DFT results

r²SCAN predicts that AuSnSb [R3m] has a volume of 25.3 Å³ per atom.

r²SCAN+rVV10 gives Ta3O7F [P2/m] a net magnetic moment of 0.00 μB per atom.

HSE06 gives CaZnSn2O6 [R3] a theoretical band gap of 3.74 eV.

r²SCAN+rVV10, averaged at 300 K predicts that Ra3SnS4 [Cmc2_1] has a mean hole mass of 0.96 mₑ.

Measurements on CdSnO3 (perovskite type, Pnma) find a density of 7.615 g/cm³ (X-ray cell volume). r²SCAN gives ilmenite CdSnO3 [R-3] a density of 7.13 g/cm³, an energy above competing phases of 1 meV/atom and a cohesive energy of 4.21 eV/atom.

optB86b-vdW predicts that HfSnN2 [R3m] has a net magnetic moment of 0.00 μB per atom.

HSE06 gives K2LuScS4 [P2/m] a theoretical band gap of 3.00 eV.

r²SCAN+rVV10 gives In2TeSe2 [Cm] a volume of 29.9 Å³ per atom.

r²SCAN gives KOCN [Ima2] a density of 2.11 g/cm³, an energy above competing phases of 0 meV/atom and a cohesive energy of 5.11 eV/atom.

r²SCAN+rVV10 predicts that LiZrSe2 [P-3m1] has a density of 5.34 g/cm³, an energy above competing phases of 16 meV/atom, a cohesive energy of 4.81 eV/atom and a states at Fermi level of 0.39 per eV per atom.

Experiment gives SrF2 (Fm-3m) a density of 4.24 g/cm³ (fluorite). HSE06 gives cubic SrF2 a theoretical least direct gap of 9.06 eV, a density of 4.25 g/cm³ and an energy above competing phases of -933 meV/atom.

r²SCAN gives Sb2(AsO4)(PO4) [P2_1/m] a mean electron effective mass of 1.22 electron masses.

PBEsol, Reuss's bound at 300 K gives NdIrSi3 [I4mm] a Reuss bulk modulus at 300 K by PBEsol of 133 GPa.

derived from perturbation theory for the dielectric response (r²SCAN) gives RbTlSb2Te4 [R-3m] a largest principal refractive index of 4.56 and a mean Born charge of Sb of 6.14 e.

HSE06 predicts that Li14Cd4O9 [C2/m] has a volume of 10.8 Å³ per atom.

r²SCAN gives PdAsS [Pca2_1] a width of the hyperbolic range of photon energy of 0.00 eV, a chroma C* of 5, a lightness L* of 73, a redness a* of 4, a yellowness b* of 3 and a least plasma energy over polarisations of 2.90 eV.

r²SCAN, for one domain at 0 K predicts that Sr2GeO4 [Pna21] has a size of the longitudinal piezoelectric coefficient d along c of 6.2 pC/N.

r²SCAN with spin-orbit coupling gives La4Bi2O6(SO4)Se2 [Pc] a Rashba coefficient of the conduction edge in r2SCAN of 2.35 eV Å, a share of the conduction edge's spins on one axis in r2SCAN of 100 %, an overall share of the conduction edge's spins on one axis in r2SCAN of 100 % and a valley splitting of the valence edge in r2SCAN of 0.000 meV.

PBEsol gives Rb4Tl5Bi3F18 [P3] a net magnetic moment of 0.00 μB per atom.

r²SCAN+rVV10 gives KAcO2 [R-3m] (remark: without LO-TO splitting) a highest zone-center phonon frequency of 399 cm⁻¹.

In experiments on PtGa2 (Fm-3m), the volume is 17.21 Å³/atom (diffraction). PBEsol predicts that CaF2-type PtGa2 has a volume of 17.3 Å³ per atom.

HSE06 gives PtSnSe [Pca21] a net magnetic moment of 0.00 μB per atom.

r²SCAN gives BaBr2O4 [C2/m] (remark: without LO-TO splitting) a highest zone-center phonon frequency of 718 cm⁻¹.

r²SCAN+rVV10 predicts that Cu2ZrSI4 [I4/m] has a net magnetic moment of 0.00 μB per atom.